1. Ag₂ZrTe₃ (C2/m, No. 12): r2SCAN volume 28.6 Å³/atom
2. LuScN₂ (R3̄m, No. 166): r2SCAN volume 12.3 Å³/atom
3. Bi₃B₅O₁₂ (Pnma, No. 62): HSE06+D3 volume 11.5 Å³/atom [expt.: volume 11.72 Å³/atom (diffraction)]
4. Hf₂TiO₆ (P4₂/mnm, No. 136): r2SCAN volume 11.8 Å³/atom
5. RbK₂Au₃P₂ (R3̄m, No. 166): r²SCAN+rVV10 volume 26.4 Å³/atom
6. W₁₇O₄₇ (P2/m, No. 10): r2SCAN volume 13.4 Å³/atom [expt.: volume 13.41 Å³/atom (diffraction)]
7. TaCo₅ (Cmmm, No. 65): r²SCAN+rVV10 volume 11.5 Å³/atom
8. BiIn₃Te₂ (P3̄m1, No. 164): r²SCAN+rVV10 volume 29.7 Å³/atom